First-principles data

Crystal & Symmetry & System & Theory & Remark & Result & experimental value \\
\hline
Mn2HfTiO6 & R3 & +1% biaxial strain in the (0001) plane, other dimensions held & SevenNet-l3i5 (machine-learned potential) & - & E$_{strained}$ − E$_{unstrained}$ 3.001 meV per atom; average in-plane stress (tensile positive) 4.030 GPa & - \\
In$_3$AsSb$_2$ & Imm2, #44 & - & HSEsol & doubtful: the step to a band edge, which was taken from another method's bands, may not hold here & theoretical bandgap 0.0 eV & - \\
SnAl$_2$CdO$_6$ & P$\bar{6}$m2, #187 & - & r²SCAN & - & DOS near E$_F$ (about ±0.2 eV) 0.101 states/eV per atom & - \\
FeNi & P$\bar{6}$m2, #187 & uniaxial strain ∥ [1$\bar{1}$00]: -0.8% & PBE & - & DOS near E$_F$ (about ±0.2 eV) 0.879 states/eV per atom; Fermi velocity averaged over the Fermi surface 3.281 10⁵ m/s; spin polarisation near the Fermi level -58.03 %; largest single-site spin moment (m$_{max}$) 2.514 Bohr magnetons; E$_{strained}$ − E$_{unstrained}$ 0.512 meV per atom; uniaxial stress σ (positive in tension) -1.535 GPa & unstrained Fe0.5Ni0.5 (alloy, Fm-3m): ordered moment = 2.54 μB (single crystal, for Fe, 300 K, disordered, neutron scattering) \\
BiAu$_5$ & R32, #155 & ε = +1.6% along [1$\bar{1}$00], all other strain components zero & PET-MAD-S 1.6 (machine-learned potential) & doubtful: it relaxed to a cell whose proportions differ from the given one's by over 8% & E$_{strained}$ − E$_{unstrained}$ 1.867 meV per atom; uniaxial stress σ (positive in tension) 1.859 GPa & - \\
Ba$_2$OTe & P3m1, #156 & pressure: 1.5 GPa & HSE06@PBE & - & theoretical lowest direct band-gap energy E$_{dir}$ 1.819 eV & Ba2OTe (P4/nmm) at ambient pressure: band gap = 2.93 eV (single crystal, optical absorption edge) \\
cobalt(II) chromate & Pnma, #62 & sheared by +1.5% between the [001] and [100] axes & PBEsol & - & average nearest-neighbor distance ⟨d$_{NN}$⟩ 1.706 Å; minimum distance from Cr to its nearest neighbors 1.639 Å; first-shell Cr bond distance (max.) 1.729 Å & - \\
B$_4$N$_3$P & P$\bar{6}$m2, #187 & - & r²SCAN+D3(BJ) & doubtful: the gap is so narrow that the bands may be inverted & electron band mass 0.05 m_e & - \\
SnZnPAs & Pmm2, #25 & - & PBE & - & lowest zone-center optical phonon frequency (negative if imaginary) 65.85 cm^-1 & - \\
HZO & P2$_1$, #4 & -2.4% equibiaxial strain in (001) & PBEsol & doubtful & hole effective mass (harmonic mean over directions) 3.528 m_e & - \\
Bi$_2$Na$_2$SO$_3$ & Imm2, #44 & pressure: 1 GPa & PBE & doubtful & minimum distance from Bi to its nearest neighbors 2.247 Å & - \\
tantala & Pbam, #55 & - & SevenNet-l3i5 (machine-learned potential) & - & cell volume per atom 18 Å^3/atom & Ta2O5 (Pmmm): volume = 12.73 Å³/atom (diffraction) \\
D022 titanium trialuminide & - & pressure: 6 GPa & PET-OMAD-S (machine-learned potential) & - & cell volume per atom 15 Å^3/atom & - \\
NbP & P63/mmc & started as wurtzite & PBEsol & - & crystallographic density D$_x$ 5.452 g/cm3; average nearest-neighbor distance ⟨d$_{NN}$⟩ 2.429 Å; cell length a 4.207 Å; cell parameter along the c axis 4.924 Å; minimum distance from Nb to any other atom 2.429 Å & NbP (tetragonal, I41md): density = 6.54 g/cm³ (theoretical density) \\
Mn2OS & P21/m & - & PBEsol & - & cell volume per atom 13 Å^3/atom & - \\
PdPtAl4 & R-3m & at 7.5 GPa & PBE & - & cell volume per atom 17 Å^3/atom & - \\
SnZnLi$_2$Se$_4$ & I$\bar{4}$, #82 & +2% equibiaxial strain in (001) & PBE & - & electron band mass 0.26 m_e & - \\
MoTi & Cmmm, #65 & - & LDA & doubtful: it includes the strain energy of another functional's geometry & E$_{form}$ -0.1 eV per atom & - \\
WVZrC$_2$ & R3m, #160 & +1.2% equibiaxial strain in (0001) & PBEsol & doubtful: the k-mesh, or the interpolation on it, may be too coarse & DOS near E$_F$ (about ±0.2 eV) 0.322 states/eV per atom & - \\
MoNbN$_2$ & P$\bar{3}$m1, #164 & +2% biaxial strain parallel to (0001), zero out-of-plane strain & PBEsol & - & DOS near E$_F$ (about ±0.2 eV) 0.406 states/eV per atom; Fermi velocity averaged over the Fermi surface 5.760 10⁵ m/s; E$_{strained}$ − E$_{unstrained}$ 18.49 meV per atom; average in-plane stress (tensile positive) 14.53 GPa & - \\
Nb$_2$TaCN$_2$ & P$\bar{6}$m2, #187 & - & rSCAN & - & DOS near E$_F$ (about ±0.2 eV) 0.388 states/eV per atom & - \\
LN-type zinc metatitanate & - & - & PBEsol & without LO-TO splitting & highest Γ-point phonon frequency 765 cm^-1 & - \\
ordered Cu3Ta0.5Nb0.5Te4 & P-42m & - & PBEsol & - & cell volume per atom 25 Å^3/atom & - \\
CoAg2Cu & P-6m2 & +0.5% biaxial strain in the (0001) plane & PET-OMat-S (machine-learned potential) & - & cell volume per atom 15 Å^3/atom & - \\